| Crystal | Symmetry | Case | experimental value | Theory | Remark | Result |
|---|---|---|---|---|---|---|
| InGa3AsBi3 | R3m | - | - | PET-OMAD-S (machine-learned potential) | - | isotropic shear modulus μ (Hill approximation) 15.13 GPa; Young's modulus (Voigt–Reuss–Hill average) 40.42 GPa; elastic stiffness constant C11 61.75 GPa; elastic stiffness constant C12 30.04 GPa; elastic stiffness constant C13 27.43 GPa; elastic stiffness constant C33 78.06 GPa |
| Al8P5Sb3 | Pm | on the lattice of Ga8P5Sb3 | - | DFT (LDA) | - | calculated Eg^dir 0.404 eV |
| GaBNP | Pmc21 | uniaxial strain ε = -2.4% along [100] | - | DFT-r2SCAN | - | cell parameter a 3.154 angstrom; unit-cell parameter b 5.711 angstrom; unit-cell edge length c 5.165 angstrom; mass density 4.481 g/cm3; average nearest-neighbor distance 1.790 angstrom; shortest B nearest-neighbour distance 1.604 angstrom |
| CuAgAl2O4 | I-4 | - | - | r²SCAN+D3(BJ)-ATM | - | mean atomic volume 11.7 Å3/atom |
| CaAgBiO4 | I-4 | - | - | B1WC | doubtful: it relaxed to a cell whose proportions differ from the given one's by over 8% | calculated Eg^dir 1.730 eV |
| NaFePb2O6 | R3 | - | - | DFT-PBEsol | doubtful | lowest optical-branch frequency at the BZ center (negative for an imaginary mode) 95.57 cm^-1 |
| SrPb2Br5Cl | Cm | - | - | r²SCAN+rVV10 | - | mean atomic volume 33.4 Å3/atom |
| In2ZnHfN4 | Pm | - | - | HISS | - | mean atomic volume 14.3 Å3/atom |
| PbF2 | Fm-3m | - | band gap = 5.84 eV (298 K, reflectance) | DFT-HSE06 | - | calculated Eg 5.74 eV |
| Mn3Pt2 | P4/mmm | uniaxial strain ε = -1% along [100] | - | DFT-PBEsol | not the ground state; doubtful | mean atomic volume 13.6 Å3/atom |
| wurtzite ZnO | P63mc | -2.25% biaxial strain in the (10-10) plane | - | Tersoff (force field) | - | strain energy Es 6.068 meV/atom; mean in-plane normal stress in the tension-positive convention -3.263 GPa |
| Ba4Au4BiSb3 | P-43m | - | - | DFT-PBEsol | without LO-TO splitting | highest phonon wavenumber at q = 0 (without LO–TO splitting) 126 cm^-1 |
| Ti4Ni4In2BiSb | I-4 | - | - | DSH | - | calculated Eg^dir 0.188 eV |
| MgLaAg2Cu2 | P-3m1 | - | - | DFT-HSE06 | - | DOS near EF (about ±0.2 eV) 0.310 states/eV per atom |
| BiAlF6 | R-3 | - | - | DD-r²SCANH+SOC | - | calculated Eg^dir 8.971 eV |
| PdNi2Al | P4/mmm | uniaxial strain ε = -1.5% along [001] | - | PET-OMat-S (machine-learned potential) | without LO-TO splitting | highest phonon wavenumber at q = 0 (without LO–TO splitting) 301 cm^-1 |
| ScIn3Ga2N6 | P3m1 | - | - | DFT-r2SCAN | without LO-TO splitting | highest phonon wavenumber at q = 0 (without LO–TO splitting) 696 cm^-1 |
| Na2MnSnS4 | I-4 | +3% biaxial strain in the (001) plane, other dimensions held | unstrained NaSn0.5Mn0.5S2 (alloy, trigonal, R-3m): band gap = 0.7 eV | SCAN+rVV10 | - | calculated Eg 2.08 eV |
| ordered PtS0.75Se0.75Te0.5 | P3m1 | - | - | rVV10 | - | ΔEf -0.33 eV per atom |
| LuScNb2O8 | I-4m2 | - | - | DFT-r2SCAN | - | calculated Eg^dir 4.064 eV |
| MoCl6 | P-31m | under 1 GPa | - | DFT (LDA) | - | lowest optical-branch frequency at the BZ center (negative for an imaginary mode) 89.41 cm^-1 |
| PbSiO3 | Pm-3m | - | - | DFT-HSE06 | - | calculated Eg^dir 4.266 eV |
| 1T-PdSe2 | P-3m1 | - | PdSe2 (distorted pyrite-type orthorhombic, Pbca): density = 6.77 g/cm³ | r²SCAN+D3(BJ) | - | cell parameter a 3.747 angstrom; unit-cell edge length c 4.864 angstrom; mass density 7.420 g/cm3; average nearest-neighbor distance 2.521 angstrom; shortest Pd nearest-neighbour distance 2.521 angstrom; longest Pd–neighbour distance in the first coordination sphere 2.521 angstrom |
| HfTiNbN3 | I4mm | under 1.5 GPa | - | DFT-r2SCAN | - | DOS near EF (about ±0.2 eV) 0.315 states/eV per atom |